With PBEsol, we obtain for FePd3 (space group No. 139) an elastic stiffness c12 of 175.8 GPa, an elastic stiffness c13 of 170.9 GPa, an elastic stiffness c33 of 263.4 GPa, an elastic stiffness c44 of 106.3 GPa, a largest on-site spin moment of 3.272 Bohr magnetons and a Poisson's ratio (Voigt–Reuss–Hill average) of 0.337. In the lab, FePd3 (Pm-3m) shows an ordered moment of 3 μB (for Fe, neutron diffraction). Calculations on neutral antisite Sb on the Ga sublattice (Sb_Ga) in GaGe2Sb (space group No. 122) (periodic cell with 32 atoms) with r²SCAN yield an average nearest-neighbor outward relaxation at the defect site of 0.205 Å and a max. displacement of host atoms of 0.205 Å. With HSE06, we obtain for Co substituting for Au (Co_Au) in NaAuO2 (space group No. 63) (1-in-8 replacement) (remark: doubtful: it includes the strain energy of another functional's geometry) an energy of substitution of -3.11 eV. With r2SCAN+SOC, we obtain for the (101) face of Ca2Rh (space group No. 140) (slab thickness = 11.5 Å) (remark: doubtful: it includes the strain energy of another functional's geometry) a γ_surf of 0.74 J/m^2. With r2SCAN+SOC, we obtain for the (110) face of BaCa2Mg (space group No. 99) (slab thickness = 11.6 Å) (remark: doubtful: it includes the strain energy of another functional's geometry) a γ_surf of 0.46 J/m^2. With PBEsol, we obtain for MgZn4O5 (space group No. 160) a computed largest energy gap near the Fermi level of 0.889 eV and a computed energy gap between occupied and unoccupied states of 0.889 eV. Experiment gives Mg0.2Zn0.8O (wurtzite, P63mc) a band gap of 3.58 eV (film, 300 K, UV-Vis transmittance and reflectance). Calculations on a (110) surface slab of Ta4WMo (about 9 Å thick, with titanium in place of the outermost tungsten) with PBEsol yield an electronic density of states near the Fermi level (within about 0.2 eV) of 1.076 states/eV per atom. Calculations on a neutral vacant Sb site (Va_Sb) (8-fold site) in CuZr2Sb3 (space group No. 115) (vs. pure elements, 24 atoms/cell) with r²SCAN yield an energy of formation of 3.32 eV.